First-principles data

Within optB88-vdW, the (110) surface of rock-salt YSb (Fm-3m) (13.0 Å film) is found to have a work function Φ of 3.84 eV.
A (010) slab of NiSi (Pmmn) (16.4 Å thick film) was studied in GGA-PBEsol, where its work function Φ equals 4.92 eV. Measurements on NiSi (Pnma) find a work function of 4.82 eV.
Within optB86b-vdW, a (001) slab of Pt2Mo-type VNi₂ (Immm) (11.3 Å thick film) is found to have a work function Φ of 5.09 eV.
Within GGA-PBE, a (001) slab of FeSb₂ (Pnnm) (7.8 Å thick film) (remark: doubtful) is found to have a work function Φ of 4.04 eV.
A film, in (101) orientation, of NiFe (~10 Å thick ({111} of the parent cubic lattice), outermost Fe replaced by Ru) was studied in GGA-PBEsol, where its work function Φ equals 5.33 eV.
A (111) slab of bcc Nb (3.8 Å thick film) was studied in GGA-PBE, where its work function Φ equals 3.91 eV. Measurements on it find a work function of 4.36 eV (bcc, single crystal, (111) face).
A (010) slab of Ni₂GeSi (P2₁/m) (10.1 Å thick film) was studied in GGA-PBEsol, where its work function Φ equals 4.77 eV.
Within GGA-PBEsol, a (111) slab of fluorite-type NiSi₂ (15.6 Å thick film) is found to have a work function Φ of 4.63 eV. Experimentally, NiSi2 (Fm-3m) has a work function of 5.03 eV.
A (001) slab of SrSi₂ (P4₃32) (8.1 Å thick film) was studied in optB86b-vdW (remark: doubtful), where its work function Φ equals 3.64 eV.
A film, in (101̄0) orientation, of FeSi (roughly 7 Å in thickness, outermost Si sites occupied by Pb) was studied in vdW-DF-cx, where its work function Φ equals 4.40 eV.
A sheet of FeSe (P4/nmm) (4 layers) was studied in LDA (remark: doubtful), where its work function Φ equals 4.59 eV. Experimentally, FeSe (P4/nmm) has a work function of 5.05 eV (on the (001) face, by laser photoemission, on a cleaved crystal).
Within PBEsol+SOC, a (100) slab of Pt₂GeSi (Pmn2₁) (7.3 Å thick film) is found to have a work function Φ of 4.76 eV.
The (11-20) surface of 1H-CaAlSi (P-6m2) (4.2 Å film) was studied in GGA-PBE, where its work function Φ equals 3.77 eV.
An isolated sheet of LaCI (C2/m) (2L) was studied in PBE+D3, where its work function Φ equals 4.74 eV.
Within GGA-PBEsol, a (100) slab of Cu3Ti-type Cu₃Sn (6.4 Å thick film) is found to have a work function Φ of 4.66 eV.
A (001) slab of PdTe₂ (Pa3̄) (16.9 Å thick film) was studied in r²SCAN (remark: doubtful: the k-mesh, or the interpolation on it, may be too coarse), where its work function Φ equals 4.80 eV.
Within GGA-PBEsol, a (100) slab of eta-Ta₂N₃ (8.2 Å thick film) is found to have a work function Φ of 4.86 eV.
Within LDA, a (112̄0) slab of Ca₂N (R3̄m) (3.6 Å thick film) is found to have a work function Φ of 2.24 eV. Experimentally, Ca2N (R-3m) has a work function of 2.6 eV (photoemission).
A (100) slab of Fe₂Co₅ (C2/m) (8.1 Å thick film) was studied in GGA-PBEsol, where its work function Φ equals 4.57 eV.
Within PBE+D3(BJ), an isolated sheet of NbSSe (R3m) (1 ML) (remark: doubtful) is found to have a work function Φ of 5.81 eV.
Within GGA-PBEsol, a (110) slab of D03 Fe₃Ga (Fm3̄m) (6.0 Å thick film) is found to have a work function Φ of 4.81 eV.
The (0001) surface of WMo2 (P-3m1) (10.9 Å film) was studied in r²SCAN, where its work function Φ equals 4.00 eV.
Within GGA-PBE, a (112̄0) slab of In₂PSb (R3̄m) (8.0 Å thick film) is found to have a work function Φ of 4.09 eV.
A (100) slab of Ti₂GaSeS₂ (C2) (3.5 Å thick film) was studied in GGA-PBE, where its work function Φ equals 4.06 eV.